Computed values

According to PBE0@PBE, a freestanding sheet of antimonselite (antimony selenide) (layer count 2) has a VBM depth below vacuum of 5.67 eV. In experiments on Sb2Se3 (orthorhombic, Pbnm setting, Pnma), the ionisation energy is 5.13 eV ((100) face, XPS valence band edge and secondary electron cut-off).

According to hybrid DFT (HSE06), the (110) surface of orthorhombic tridymite (SiO2) in C2221 (4.4 Å film) has a VBM depth below vacuum of 9.67 eV. Experimentally, SiO2 (amorphous) has an ionisation energy of 9.4 eV.